Computed values

Crystal & Space group & Case & Theory & Remark & Mean atomic volume [Å³/atom] & experimental value \\
\hline
ZnAl2SiN4 & Pm, monoclinic & - & MACE-MPA-0+D3(BJ) (machine-learned potential) & - & 10.5 & - \\
MoWCo4Ni2 & Cmmm, orthorhombic & biaxially strained by +2.4% in the (010) plane & DFT (PBEsol) & - & 11.5 & - \\
Ba3V2O8 & R-3m, rhombohedral & - & PET-MAD-S 1.6 (machine-learned potential) & - & 15.8 & volume = 15.70 Å³/atom (diffraction) \\
Ba2BiAsO6 & Fm-3m & - & hybrid DFT (HSE06) & - & 14.4 & - \\
C4H3N3 & Pc, monoclinic & - & HSE06+D3 & - & 10.9 & volume = 10.74 Å³/atom (158 K, diffraction) \\
Nb4VCo5 & P4/mmm, tetragonal & - & DFT (PBEsol) & - & 13.1 & - \\
In3GaAs4 & I4/mmm, tetragonal & biaxially strained by -1.6% in the (001) plane & DFT (r2SCAN) & - & 21.6 & - \\
Ta3B4 & Immm, orthorhombic & - & DFT (PBEsol) & - & 10.2 & volume = 10.30 Å³/atom (diffraction) \\
Bi3InS6 & R3m, rhombohedral & at 0.5 gigapascals & DFT (LDA) & - & 23.5 & - \\
PtTi & P4/mmm & - & PET-OMAD-S (machine-learned potential) & - & 15.0 & PtTi (Pm-3m): volume = 16.26 Å³/atom (diffraction) \\
CrPt4NiP & P4/mmm, tetragonal & - & hybrid DFT (HSE06) & doubtful & 14.6 & - \\
La2SbSe & R-3m, rhombohedral & - & PET-OMat-S (machine-learned potential) & - & 31.7 & - \\
BaSn2Te3 & P-3m1, trigonal & -1.2% axial strain in the [0001] direction & DFT (r2SCAN) & - & 36.1 & - \\
MgCd4S3Te2 & R3m & +3% uniaxial strain along [0001] & MACE-MPA-0+D3(BJ) (machine-learned potential) & - & 29.0 & - \\
Ni2AgCuAl6 & P3m1, trigonal & - & DFT (r2SCAN) & - & 14.7 & - \\
SrTiO3 & I4/m, tetragonal & biaxially strained by -1% in the (001) plane & DFT (PBEsol) & - & 13.7 & unstrained SrTiO3 (Pm-3m): volume = 11.91 Å³/atom (diffraction) \\